First-principles data

Ru2LaP2 (P2_1/m) by r²SCAN → ΔEf -1.1 eV/atom
pure-silica chabazite (silicon dioxide) by HSE → calculated minimum direct band gap 7.56 eV; vs experiment: SiO2 (P42/mnm): optical gap = 8.75 eV (single crystal, 290 K, optical absorption threshold)
PbSbF7 (P2_1) by r²SCAN → average volume per atom 15 A^3/atom
calcium thioaluminate (Fddd) by r²SCAN → net spin moment 0.0 μB per atom
ordered Ga0.5Al0.5Te (P-1) by r2SCAN+rVV10 → ΔEf -0.4 eV/atom
NiFe4Te4 (I4/m) by r²SCAN → average volume per atom 20 A^3/atom
PbTl4Te3 (I4/mcm) by r2SCAN+rVV10 → average volume per atom 32 A^3/atom; vs experiment: volume = 31.96 Å³/atom (diffraction)
GaZnPS (Pmn2_1) by r²SCAN → G-modulus 45 GPa, Young's modulus 115 GPa
V4In3CuO16 (P2/m) by r2SCAN+U → ΔEf -2.0 eV/atom
CdTe3 (P-3m1), (10-10) surface by r2SCAN+rVV10 (remark: perhaps lowered by a distortion) → surface energy σ 0.1 J m⁻²
SnPdTe (100) surface (P2_13), slab: large by RPBE → C adsorption energy (RPBE) 4.63 eV, DFT-RPBE CH3 adsorption energy 0.83 eV, E_ads(C) − E_ads(CH3) (RPBE) 3.80 eV
Ti2Nb3S2 (I4/mmm) by r²SCAN → ΔEf -0.9 eV/atom
ZrGe7O16 (11-2) surface (C2) by GGA-PBEsol → surface energy σ 0.8 J m⁻²
TaNaN2 (Pmmn) by r2SCAN+rVV10 → formation energy ΔEcp relative to the most competing phases 47 meV atom⁻¹
SnAgNaTe2 (Pnma), H at an interstitial site (H_i) by r2SCAN+rVV10, against HSE06's band edges → deepest defect energy level (above the VBM or below the CBM, whichever is closer) 0.29 eV, donor depth below Ec 0.62 eV, acceptor ionization energy 0.29 eV, formation energy of H_i⁺ at the VBM 1.52 eV
beta-manganese monoboride by r²SCAN → maximum local magnetic moment 2.15 μ_B, magnetization 1.46 T, absolute value of the spin polarization at EF 27 %, FM stabilisation energy against the most favourable competing order 114 meV per magnetic atom; vs experiment: saturation moment per atom = 0.96 μB